Simulation summary

Task: estimate the LDA result for Ge5SiN8 (space group #166).
Answer: effective mass of electrons 0.37 m_e

Q: What does r2SCAN give for Sn5Li2 (space group #127)?
A: The ΔHf is -0.17 eV per atom.

Q: What does r2SCAN give for InBSb2 (space group #160)?
A: The electronic density of states near the Fermi level (within about 0.2 eV) is 0.135 states/eV per atom.

Task: estimate the MACE-MPA-0+D3(BJ) (machine-learned potential) result for GaInP2 (space group #156) (-4.5% biaxial strain in the (0001) plane).
Answer: V/N 21.7 A^3/atom

Task: estimate the PBEsol result for Pt2KS3 (space group #166).
Answer: lattice parameter along the a axis 7.075 Å, c 18.95 Å, density ρ 6.372 g cm⁻³ and average distance from each atom to its closest neighbor 2.487 Å
When it is measured, a = 7.01, c = 19.14 Å (diffraction). When Pt2KS3 (phase not stated) is measured, the density is 6.44 g/cm³ (288 K).

Q: What does rev-vdW-DF2 give for WMoTe4 (space group #187)?
A: The ΔHf is -0.15 eV per atom.

Q: What does LDA give for spinel Ga2MgO4 (space group #227) (-3% biaxial strain in the (001) plane) (remark: doubtful)?
A: The direction-averaged hole mass mh (harmonic mean) is 1.402 m_e.

Q: What does vdW-DF give for CsRbGeF6 (space group #156)?
A: The effective mass of electrons is 0.81 m_e.

Task: estimate the r2SCAN+D3(BJ) result for A-type Y2O3 (space group #164).
Answer: computed bandgap energy 4.71 eV
As measured, Y2O3 (Ia-3) has a band gap of 5.8 eV.

Q: What does PBEsol give for Sn3SiC4 (space group #215) (-0.75% biaxial strain in the (001) plane)?
A: The min. optical phonon freq. at Γ (imag. as negative) is 137.9 cm⁻¹, the direction-averaged optical dielectric constant is 9.196 and the orientationally averaged refractive index in the long-wavelength limit is 3.033.

Q: What does PBEsol give for GaIn5As6 (space group #115) (at 1 GPa)?
A: The V/N is 26.9 A^3/atom.

Task: estimate the WC result for Co7GeSi (space group #156).
Answer: computed bandgap energy 0.00 eV